Simulation summary

In experiments on unstrained Ru (P63/mmc), the volume is 13.55 Å³/atom (diffraction).
Q: What does DFT (LDA) give for hexagonal close-packed ruthenium (under uniaxial strain of -1.5% in the [0001] direction)?
A: The cell volume per atom is 13 A^3/atom.

Task: estimate the DFT-HSE06 result for trigonal Cd3HgTe6Zn2 (P3m1) (P = 1.5 GPa).
Answer: cell volume per atom 32 A^3/atom

Task: estimate the PET-OMat-S (machine-learned potential) result for tetragonal Nb2Pt (I4/mcm).
Answer: cell volume per atom 18 A^3/atom

Q: What does DFT-PBEsol give for triclinic Ag2GeHgSSe2Te (P1)?
A: The cell volume per atom is 26 A^3/atom.

Q: What does TM give for tetragonal Au5V (P4/mmm) (remark: not the ground state; doubtful)?
A: The cell volume per atom is 16 A^3/atom.

Q: What does PET-OMat-S (machine-learned potential) give for orthorhombic Li3O4Rh (Cmmm) (-1% biaxial strain parallel to (010))?
A: The cell volume per atom is 9 A^3/atom.

Q: What does DFT-r2SCAN give for cubic Cu7Si (Fm-3m)?
A: The cell volume per atom is 12 A^3/atom.

Q: What does DFT-r2SCAN give for tetragonal NbSi2Ti2 (P4/mbm) (under uniaxial strain of -3% in the [110] direction)?
A: The cell volume per atom is 15 A^3/atom.